DFT results

Crystal, Symmetry, Case, Theory, Remark, Result, lab value
Ba5SSe4, No. 71, -, MACE-MPA-0 (machine-learned potential), -, volume 36 A^3/atom, -
kotulskite (palladium monotelluride), No. 194, +2.4% strain applied along the [1-100] axis, HSE12, -, volume 21 A^3/atom, unstrained PdTe (P63/mmc): volume 21.17 Å³/atom (diffraction)
ZrPdNiSi2, No. 119, -, r2SCAN, -, volume 15 A^3/atom, -
La2Y3Ta2O12, C2/m, -, r2SCAN, "doubtful: a missing or small moment may come from starting with too little spin, or none", calculated E_gap 0.0 eV, -
Ag2CuPS4, I-4, -, TASK, -, reciprocal of the direction-averaged inverse hole effective mass 0.939 m_0, -
Ba4Pd4Te3Se, No. 44, -, HSE06, -, volume 28 A^3/atom, -
Pd2InTi, No. 123, -, LDA, -, volume 16 A^3/atom, -
BaCdBiF, No. 129, -, PBEsol0, -, calculated minimum direct band gap 1.472 eV, -
Ge3Te, No. 123, -, r2SCAN, -, "orientationally averaged unscreened plasma frequency 7.858 eV; ab-plane unscreened plasma frequency 7.579 eV; c-axis Drude plasma frequency 8.389 eV; product of resistivity and electron mean free path, averaged over directions 10.63 10⁻¹⁶ Ω m²; basal-plane resistivity scaling figure of merit (ρ0λ) 11.32 10⁻¹⁶ Ω m²; c-axis resistivity–mean free path product 9.466 10⁻¹⁶ Ω m²", -
Mg3Sc2Ru, No. 123, -, HSE12+SOC, -, calculated E_gap 0.0 eV, -
NaHgInBr6, P312, -, HSE06, -, calculated E_gap 3.0 eV, -
MgNi2In, No. 194, -, PBEsol, -, volume 15 A^3/atom, -
YRh2B2C, I4/mmm, -, PBEsol, -, "average DOS within approximately ±0.2 eV of the Fermi level 0.340 states/eV per atom; orientationally averaged unscreened plasma frequency 4.671 eV; ab-plane unscreened plasma frequency 4.743 eV; c-axis Drude plasma frequency 4.524 eV; product of resistivity and electron mean free path, averaged over directions 12.92 10⁻¹⁶ Ω m²; basal-plane resistivity scaling figure of merit (ρ0λ) 12.50 10⁻¹⁶ Ω m²", -
Y2O2Se, P-3m1, -1% uniaxial strain along [11-20], PBEsol, -, volume 17 A^3/atom, -
KNa2TlBrCl3, Pm, "+3% biaxial strain in the (001) plane, other dimensions held", r2SCAN, -, lowest q = 0 optical phonon frequency ν_opt (minus sign if imaginary) 44.42 1/cm, -
Rb2K2Sr3CaAs4, No. 42, -, optB88-vdW, -, reciprocal of the direction-averaged inverse hole effective mass 0.844 m_0, -
Sn2Ge3C, No. 8, -, HSE06, -, formation energy per atom 0.4 eV/atom, -
RbInO2, R3m, -, PBEsol, without LO-TO splitting, highest phonon wavenumber at q = 0 (without LO–TO splitting) 462 1/cm, -
HfSc3Ta4Ga4, No. 107, -4.5% strain applied along the [100] axis, HSE06, doubtful, strain energy per atom 37.63 meV atom⁻¹, -
BaCdOSe, No. 186, +1.5% isotropic strain within the (0001) plane, PBEsol, -, ε(0) 12, -
Zr2TiGa, No. 123, -, PBEsol, -, c13 90.86 GPa; c33 167.4 GPa; c44 88.99 GPa; orientationally averaged unscreened plasma frequency 3.906 eV; ab-plane unscreened plasma frequency 4.031 eV; c-axis Drude plasma frequency 3.645 eV, -
MgSnSe2, No. 156, -, r2SCAN, -, formation energy per atom -0.9 eV/atom, -
In2Ga2AsSb3, Pm, -, r2SCAN, -, formation energy per atom -0.2 eV/atom, -
A15 vanadium-gallium, -, under +5.4% shear between [110] and [001], HISS, "doubtful: the cells may differ in a second way, such as a distortion that only some of them made, so their differences needn't come from the stated change", average DOS within approximately ±0.2 eV of the Fermi level 0.719 states/eV per atom; strain energy per atom -13.43 meV atom⁻¹; shear stress τ -0.602 GPa, -